First-principles data

## Rb₂KNb₃O₉ (P3m1, no. 156)
revPBE0 results
calculated smallest direct gap: 5.068 eV
median optical transition energy E_med: 9.893 eV

## CsScSe₂ (C2/c, no. 15)
LDA results
calculated smallest direct gap: 1.984 eV

## Ta₂NbAsO₁₀ (Cm, no. 8)
SCAN results
calculated smallest direct gap: 2.760 eV

## TiSn₃S₈ (P3m1, no. 156), uniaxial [1-100] strain of -2%
HSE06+D3(BJ) results
calculated smallest direct gap: 1.318 eV

## Ge₂SnSiO₈ (Pmmm, no. 47), uniaxial [001] strain of +2%
HSE06 results
calculated smallest direct gap: 3.394 eV

## moganite (SiO2) (C2/c), +1.5% shear strain between [010] and [001]
HSE06 results
calculated smallest direct gap: 7.973 eV
observed: unstrained SiO2 (P42/mnm): optical gap 8.75 eV (single crystal, 290 K, optical absorption threshold)

## C₄H₆AuF₆N₂P (Pa-3, no. 205), uniaxial [110] strain of +1%
HISS+SOC results
remark: doubtful: the cells may differ in a second way, such as a distortion that only some of them made, so their differences needn't come from the stated change
calculated smallest direct gap: 6.047 eV

## LaInAl2O6 (R32)
r2SCAN0 results
calculated smallest direct gap: 4.727 eV

## Zn₂Hf₇O₁₆ (R-3, no. 148)
SOGGA results
calculated smallest direct gap: 3.112 eV

## Ag₂HfSO₆ (R3, no. 146)
r2SCANh results
calculated smallest direct gap: 2.139 eV
median optical transition energy E_med: 9.704 eV

## Cd₂SnS₂Te (P3m1, no. 156), using the Pb₂SnS₂Te cell parameters
HSE06 results
remark: doubtful: a control may not isolate what it is meant to, or may not be quite as described
calculated smallest direct gap: 0.540 eV

## CsCdCoH6 (P312), at 9 GPa
LDA results
calculated smallest direct gap: 1.638 eV

## SnSi₄O₉ (C2, no. 5)
r2SCAN0 results
calculated smallest direct gap: 5.435 eV

## Sc₂GaAlN₄ (I-4, no. 82)
LDA results
calculated smallest direct gap: 2.749 eV

## BaSrZr2As4O16 (C2/m), +3.6% shear strain between [010] and [001]
revPBE0 results
calculated smallest direct gap: 6.308 eV

## C4Cl6 (C2/m), at 3 GPa
r2SCAN+D3(BJ) results
calculated smallest direct gap: 4.159 eV

## CsBi₂NbSe₆ (C2/m, no. 12)
r2SCANh results
calculated smallest direct gap: 1.296 eV

## Al₆N₅As (R3, no. 146)
HSE06 results
calculated smallest direct gap: 3.237 eV
direction-averaged hole mass mh (harmonic mean): 0.862 m₀

## La₂Y₃ScS₉ (P3m1, no. 156)
M06-HF results
calculated smallest direct gap: 6.850 eV

## C10H18Br2N4S2Sn (P-1)
HSE12 results
calculated smallest direct gap: 4.913 eV

## Cs2Na2HfSe4 (C222), on the lattice of Cs2Na2HfTe4
MN15-L results
calculated smallest direct gap: 1.984 eV

## Tl₂YBiS₄ (P2/m, no. 10)
vdW-DF3-opt2 results
calculated smallest direct gap: 1.292 eV

## Bi₂CN₂O₂ (P-3m1, no. 164)
DD-PBE0 results
calculated smallest direct gap: 3.333 eV

## TlGaSSe (P3m1, no. 156)
AK13 results
calculated smallest direct gap: 0.772 eV